DFT results

crystal; symmetry; case; lab value; method; remark; result
ordered SnS1.5Se0.5; P3m1, no. 156; -; -; GW (G₀W₀@PBE); -; computed Eg 1.16 eV
WTi2ReS8; Pmm2, no. 25; -; -; r²SCAN+rVV10; doubtful: it includes the strain energy of another functional's geometry; ΔEf -1.10 eV per atom
hafnium silicate (HfSiO4); C2, no. 5; -; -; HSE03; -; computed smallest direct gap 5.993 eV
Cu2PBr; P-6m2, no. 187; -; -; rev-vdW-DF2; -; computed Eg 0.00 eV
ordered K0.5Na0.5LiSe; P4mm, no. 99; -1% isotropic strain within the (001) plane; -; PBE; -; computed Eg 2.15 eV
KBiHf2O6; P4/mmm, no. 123; -; -; LAK; -; electron band mass 0.48 m0
beta-germanium telluride; -; -; GeTe (R3m): formation enthalpy = -7.8 kcal/mol (298 K); LDA; -; ΔEf -0.06 eV per atom
L10 iron platinum; P4/mmm, no. 123; -; volume = 13.80 Å³/atom (diffraction); MEAM (force field); -; average volume per atom 13.3 Å3/atom
KCrSi3O8; P-1, no. 2; -; -; PBE+U; -; average volume per atom 13.2 Å3/atom
Ni2Cu3Al; Pm; -; -; PBEsol; doubtful: it includes the strain energy of another functional's geometry; ΔEf -0.05 eV per atom
ordered Sn0.2Ge0.8Se0.4Te0.6; Cm, no. 8; -; -; PBEsol; -; "a 7.288 Å; length of lattice vector b 4.117 Å; length of lattice vector c 16.96 Å; D_calc 6.253 g/cm³; mean nearest-neighbour (NN) spacing 2.757 Å; cell angle beta (conventional cell) 97.59 deg"
MnAlO3; P-1, no. 2; -; -; PBEsol; -; net magnetic moment μ 0.00 μB/atom